First-principles data

## CaYIr4 (space group F-43m)
PBEsol results
mean atomic volume: 17.5 Å³ per atom

## AgCuIn2Te4 (space group I-42m)
optB88-vdW results
remark: doubtful: it includes the strain energy of another functional's geometry
ΔEf: -0.23 eV atom⁻¹

## NiRhAl2 (space group I-4m2)
r²SCAN+rVV10 results
mean atomic volume: 12.7 Å³ per atom

## Mg3Zn2Te5 (space group I-4m2)
r²SCAN+D3(BJ) results
average electronic part of the relative permittivity: 5.971
static refractive index n(0) averaged over directions: 2.444
optical birefringence (extraordinary minus ordinary): -0.037

## CaTaVO6 (space group Cm)
PBEsol results
density ρ: 4.225 g/cm³
nearest-neighbor distance averaged over all atoms: 1.826 Å
unit cell dimension b: 3.710 Å
cell length c: 7.390 Å
mean bond length at the V site for 5-fold coordination: 1.836 Å
mean bond length at the Ta site for 5-fold coordination: 1.932 Å

## Li2Mg2AlGaO6 (space group C2)
HSE06 results
theoretical minimum direct energy gap: 6.036 eV

## cesium metaniobate (space group R3m)
r²SCAN0 results
mean atomic volume: 15.0 Å³ per atom
observed: CsNbO3 (P21/c): volume 18.67 Å³/atom (diffraction)

## Mg2CdZnTe4 (space group P-4m2)
PET-OMAD-S (machine-learned potential) results
elastic constant C44: 18.55 GPa
Poisson's ratio from the Hill-averaged bulk and shear moduli: 0.339
speed of sound (longitudinal, polycrystalline): 3.475 km/s
shear sound speed (polycrystalline): 1.716 km/s
θD from the mean sound velocity: 180.3 K

## Sr2Ag2PSb (space group Amm2)
PBEsol results
DOS near EF (about ±0.4 eV): 0.169 states/eV per atom

## InGaAl2N4 (space group C2/m), at 8 GPa
HSE06 results
mean atomic volume: 9.3 Å³ per atom

## ilmenite-type magnesium titanium trioxide
PBEsol results
ΔEf: -3.08 eV atom⁻¹
observed: formation enthalpy -1570 kJ/mol (298 K, Kubaschewski's thermochemical tables)

## EuAgSeF (space group P4/nmm), +3% uniaxial strain along [110], other dimensions held
r2SCAN results
lowest zone-center optical phonon frequency (negative if imaginary): 36.56 cm-1